First-principles data

wurtzite ZnTe [P6₃mc, #186] / PET-OMat-S (machine-learned potential) / elastic stiffness constant C44 17.46 GPa / Poisson's ratio ν_H in the Hill approximation 0.280 / polycrystalline longitudinal sound velocity 3.558 km/s / polycrystalline transverse sound velocity 1.966 km/s / Debye temperature from elastic constants 210.9 K [experiment: ZnTe (F-43m): Poisson's ratio 0.3 (isotropic average of measured elastic constants), longitudinal speed of sound 3.8 km/s (298 K); ZnTe (sphalerite, F-43m): Debye temperature 226 K (0 K)]
SrCaVO₄ [I4mm, #107] / SevenNet-0 (machine-learned potential) / elastic stiffness constant C44 54.56 GPa / Poisson's ratio ν_H in the Hill approximation 0.362 / polycrystalline longitudinal sound velocity 6.561 km/s / polycrystalline transverse sound velocity 3.054 km/s / Debye temperature from elastic constants 434.8 K
LaYRh6Al4 [P6/mmm] / PET-OMat-S (machine-learned potential) / elastic stiffness constant C44 67.58 GPa / Poisson's ratio ν_H in the Hill approximation 0.279 / polycrystalline longitudinal sound velocity 5.509 km/s / polycrystalline transverse sound velocity 3.049 km/s / Debye temperature from elastic constants 390.4 K
In4Te2SeS [P3m1] / PBE+D3(BJ) / elastic stiffness constant C44 8.63 GPa
ordered HgSe₀.₅Te₀.₅ [P3m1, #156], on the lattice of Cd2SeTe / PET-OMat-S (machine-learned potential) / elastic stiffness constant C44 10.66 GPa / Poisson's ratio ν_H in the Hill approximation 0.360 / polycrystalline longitudinal sound velocity 2.754 km/s / polycrystalline transverse sound velocity 1.287 km/s / Debye temperature from elastic constants 134.4 K
body-centered cubic Mo / r²SCAN / elastic stiffness constant C44 107.0 GPa [experiment: C44 109.2 GPa (single crystal, 273 K)]
Mn2NiS2Se [P3m1] / PET-OMat-S (machine-learned potential) / elastic stiffness constant C44 41.78 GPa
NbAsO₅ [P4/nmm, #129] / MACE-MPA-0 (machine-learned potential) / elastic stiffness constant C44 33.00 GPa / Poisson's ratio ν_H in the Hill approximation 0.281 / polycrystalline longitudinal sound velocity 5.763 km/s / polycrystalline transverse sound velocity 3.181 km/s / Debye temperature from elastic constants 439.5 K
hexagonal close-packed Ir / PET-MAD-S 1.6 (machine-learned potential) / elastic stiffness constant C44 99.82 GPa
rock salt ZrN [Fm3̄m, #225] / GGA-PBEsol / elastic stiffness constant C44 124.6 GPa / Poisson's ratio ν_H in the Hill approximation 0.250 / polycrystalline longitudinal sound velocity 8.108 km/s / polycrystalline transverse sound velocity 4.683 km/s / Debye temperature from elastic constants 679.9 K [experiment: C44 138 GPa (rock salt), Poisson's ratio 0.25, Debye temperature 515 K (B1, calorimetric, computed per mole of metal atoms only, low-temperature specific heat)]
CaF2-type PtGa₂ / GGA-PBEsol / elastic stiffness constant C44 30.08 GPa
Ru₃Ir₂Co [P3̄m1, #164] / PET-OMat-S (machine-learned potential) / elastic stiffness constant C44 155.9 GPa / Poisson's ratio ν_H in the Hill approximation 0.236 / polycrystalline longitudinal sound velocity 5.848 km/s / polycrystalline transverse sound velocity 3.437 km/s / Debye temperature from elastic constants 474.5 K